Calculated properties

In the lab, bulk SiO2 (P42/mnm) shows an optical gap of 8.75 eV (single crystal, 290 K, optical absorption threshold). r2SCAN+D3(BJ) predicts that the (101) face of stishovite (SiO2) (space group P4_2/mnm, No. 136) (d_slab = 9.0 Å) has a theoretical smallest direct gap of 4.936 eV.